Crystal & Space group & Method & Remark & Average volume per atom [Å³/atom] & expt. \\
\hline
GaAlO$_{3}$ & R3m, #160 & SevenNet-0+D3(BJ) (machine-learned potential) & doubtful: it relaxed to a cell whose proportions differ from the given one's by over 8% & 9.8 & - \\
CoCu & C2/m, #12 & PET-OMat-S (machine-learned potential) & - & 11.4 & - \\
ZnF$_{2}$ & Fm-3m, #225 & DFT (r2SCAN) & - & 10.3 & ZnF2 (P42/mnm): volume = 11.56 Å³/atom (293 K, diffraction) \\
alpha-Sn & - & DFT (r2SCAN) & - & 35.4 & volume = 34.19 Å³/atom (diffraction) \\
SnGe$_{2}$O$_{6}$ & C2/c, #15 & rigid-ion Morse (force field) & - & 13.7 & - \\
chalcopyrite CuGaSe$_{2}$ & - & DFT (LDA) & - & 21.0 & volume = 21.76 Å³/atom (293 K, diffraction) \\
HfZrO4 & I41/a & PET-MAD-S 1.6 (machine-learned potential) & - & 11.2 & - \\
CdMg2ZnS3Se & Cm & WC & - & 23.2 & - \\
ScInN$_{2}$ & C2/m, #12 & DFT-PBE & - & 12.2 & - \\
Sn2PbCdZnSe5 & Cm & PET-OMat-S (machine-learned potential) & - & 26.5 & - \\
orthorhombic Sb$_{2}$Se$_{3}$ & Pnma, #62 & rev-vdW-DF2 & - & 27.4 & volume = 27.09 Å³/atom (diffraction) \\
MoSeTe & P-3m1, #164 & rev-vdW-DF2 & - & 22.9 & - \\
ZnCd$_{3}$O$_{4}$ & P-43m, #215 & DFT (LDA) & - & 14.5 & - \\
Sn$_{3}$SiGe$_{4}$ & P-43m, #215 & GFN1-xTB (tight binding) & - & 26.7 & - \\
fcc Ti & - & DFT (r2SCAN) & - & 17.3 & Ti (P63/mmc): volume = 17.66 Å³/atom (diffraction) \\
TaW3Mo & Fmm2 & DFT (r2SCAN) & - & 16.2 & - \\